Calculated properties

With DFT-PBEsol, we obtain for α-V2O5 (Pmmn) (+0.75% shear strain between [010] and [100]) (remark: without LO-TO splitting) a highest phonon wavenumber at q = 0 (without LO–TO splitting) of 1032 cm⁻¹. Experimentally, unstrained V2O5 (layered V2O5 (PDF 41-1426), Pmmn) has a highest zone-centre phonon of 996 cm⁻¹ (powder, operando Raman spectroscopy).

Calculations on cubic Cs2LaAgBr6 (Fm-3m) with DFT-PBEsol (remark: without LO-TO splitting) yield a highest phonon wavenumber at q = 0 (without LO–TO splitting) of 182 cm⁻¹.

With MACE-MPA-0 (machine-learned potential), we obtain for rhombohedral ordered Cs1.5Li1.5Sb (R-3m) (remark: without LO-TO splitting) a highest phonon wavenumber at q = 0 (without LO–TO splitting) of 466 cm⁻¹.

Calculations on Zr2VAl3 (R-3m) (+2.4% uniaxial strain along [0001], other dimensions held) with DFT-HSE06 (remark: without LO-TO splitting) yield a highest phonon wavenumber at q = 0 (without LO–TO splitting) of 447 cm⁻¹.

With PET-OMat-S (machine-learned potential), we obtain for tetragonal HfTiCu (I4mm) (+1.5% uniaxial strain along [100]) (remark: without LO-TO splitting) a highest phonon wavenumber at q = 0 (without LO–TO splitting) of 240 cm⁻¹.

With PET-OMat-S (machine-learned potential), we obtain for monoclinic CoInSi (P2_1/m) (+3% biaxial strain in the (010) plane) (remark: without LO-TO splitting) a highest phonon wavenumber at q = 0 (without LO–TO splitting) of 388 cm⁻¹.

Calculations on cubic SrZrF6 (Fm-3m) with DFT-PBEsol (remark: without LO-TO splitting) yield a highest phonon wavenumber at q = 0 (without LO–TO splitting) of 611 cm⁻¹.

Calculations on Hf3S3SeTe2 (P31m) (+1.12% shear strain between [11-20] and [0001]) with r2SCAN+D3(BJ) (remark: without LO-TO splitting) yield a highest phonon wavenumber at q = 0 (without LO–TO splitting) of 291 cm⁻¹.

Calculations on LaPbO2Cl (I4mm) with SevenNet-l3i5 (machine-learned potential) (remark: without LO-TO splitting) yield a highest phonon wavenumber at q = 0 (without LO–TO splitting) of 431 cm⁻¹.

With DFT-r2SCAN, we obtain for hexagonal AlSb (P6_3/mmc) (remark: without LO-TO splitting) a highest phonon wavenumber at q = 0 (without LO–TO splitting) of 297 cm⁻¹. In the lab, AlSb (F-43m) shows a highest zone-centre phonon of 319 cm⁻¹ (infrared reststrahlen reflectivity).

With WC, we obtain for cubic MgZrAuZn (F-43m) (remark: without LO-TO splitting) a highest phonon wavenumber at q = 0 (without LO–TO splitting) of 277 cm⁻¹.

Calculations on tetragonal ordered AgCl0.75Br0.25 (I-42m) (+1.5% uniaxial strain along [001]) with DFT-PBEsol (remark: without LO-TO splitting) yield a highest phonon wavenumber at q = 0 (without LO–TO splitting) of 203 cm⁻¹.

Calculations on orthorhombic K3F2Br (Immm) (+3% uniaxial strain along [100]) with SevenNet-0 (machine-learned potential) (remark: without LO-TO splitting) yield a highest phonon wavenumber at q = 0 (without LO–TO splitting) of 211 cm⁻¹.

With PET-MAD-S 1.6 (machine-learned potential), we obtain for tetragonal Hg2Mg2Se3Te (P-4m2) (+0.8% biaxial strain in the (100) plane) (remark: without LO-TO splitting) a highest phonon wavenumber at q = 0 (without LO–TO splitting) of 296 cm⁻¹.

Calculations on rhombohedral ordered MgS0.5Se0.5 (R-3m) (at 2.5 GPa) with DFT-PBEsol (remark: without LO-TO splitting) yield a highest phonon wavenumber at q = 0 (without LO–TO splitting) of 356 cm⁻¹.

Calculations on rhombohedral BePb2Zn2Te5 (R3m) with PET-OMat-S (machine-learned potential) (remark: without LO-TO splitting) yield a highest phonon wavenumber at q = 0 (without LO–TO splitting) of 414 cm⁻¹.

With DFT-PBEsol, we obtain for orthorhombic Cs2Sn2Cl5I (Amm2) (+1% biaxial strain in the (001) plane) (remark: without LO-TO splitting) a highest phonon wavenumber at q = 0 (without LO–TO splitting) of 240 cm⁻¹.

With CHGNet 0.3.0 (machine-learned potential), we obtain for antiperovskite Ca3SnO (Pm-3m) (+0.75% biaxial strain in the (111) plane) (remark: without LO-TO splitting) a highest phonon wavenumber at q = 0 (without LO–TO splitting) of 158 cm⁻¹.

Calculations on rhombohedral AlZn3GaSe6 (R3m) (on the lattice of ScZn3GaSe6) with r2SCAN+D3(BJ) (remark: without LO-TO splitting) yield a highest phonon wavenumber at q = 0 (without LO–TO splitting) of 340 cm⁻¹.

Calculations on rhombohedral BaSb2As2O11 (R-3m) with DFT-HSE06 (remark: without LO-TO splitting) yield a highest phonon wavenumber at q = 0 (without LO–TO splitting) of 1077 cm⁻¹.

With PET-OMat-S+D3(BJ) (machine-learned potential), we obtain for triclinic AgGaGeSeS3 (P1) (remark: without LO-TO splitting) a highest phonon wavenumber at q = 0 (without LO–TO splitting) of 371 cm⁻¹.

With SG4, we obtain for V2WRu (Fm-3m) (at 3 GPa) (remark: without LO-TO splitting) a highest phonon wavenumber at q = 0 (without LO–TO splitting) of 277 cm⁻¹.

Calculations on cubic Cu2As (Fm-3m) (on the lattice of Rh2As) with DFT-PBEsol (remark: without LO-TO splitting) yield a highest phonon wavenumber at q = 0 (without LO–TO splitting) of 200 cm⁻¹.

With DFT-HSE06, we obtain for tetragonal Mg4IrCu (I422) (remark: without LO-TO splitting) a highest phonon wavenumber at q = 0 (without LO–TO splitting) of 298 cm⁻¹.

Calculations on monoclinic PtSnSeS2 (C2/m) with r2SCAN+rVV10 (remark: without LO-TO splitting) yield a highest phonon wavenumber at q = 0 (without LO–TO splitting) of 379 cm⁻¹.

Calculations on MgLuZn (P-62m) with DFT-r2SCAN (remark: without LO-TO splitting) yield a highest phonon wavenumber at q = 0 (without LO–TO splitting) of 262 cm⁻¹.

Calculations on Ca3As2P (P-62m) with DFT-r2SCAN (remark: without LO-TO splitting) yield a highest phonon wavenumber at q = 0 (without LO–TO splitting) of 408 cm⁻¹.

Calculations on hexagonal NbCd2 (P6/mmm) with WC (remark: without LO-TO splitting) yield a highest phonon wavenumber at q = 0 (without LO–TO splitting) of 187 cm⁻¹.

With DFT-PBEsol, we obtain for orthorhombic Ta3Pt4Cu (Pmmm) (on the lattice of Ta3Ru4Cu) (remark: without LO-TO splitting) a highest phonon wavenumber at q = 0 (without LO–TO splitting) of 255 cm⁻¹.

Calculations on CaCu5-type SrPt5 (-1.2% biaxial strain in the (10-10) plane) with DFT-HSE06 (remark: without LO-TO splitting) yield a highest phonon wavenumber at q = 0 (without LO–TO splitting) of 217 cm⁻¹.

With PET-OMAD-S (machine-learned potential), we obtain for tetragonal Li2BeGeSe4 (I-4) (remark: without LO-TO splitting) a highest phonon wavenumber at q = 0 (without LO–TO splitting) of 490 cm⁻¹.

Calculations on trigonal Sr2SeH2 (P-3m1) with DFT (LDA) (remark: without LO-TO splitting) yield a highest phonon wavenumber at q = 0 (without LO–TO splitting) of 881 cm⁻¹.